cubic perovskite HgCsF₃ by PBEsol -> volume 19.2 Å³ per atom [measured: volume 19.09 Å³/atom (diffraction)]
BeGeAs2 (I-42d) by PET-OMAD-S (machine-learned potential) -> volume 19.6 Å³ per atom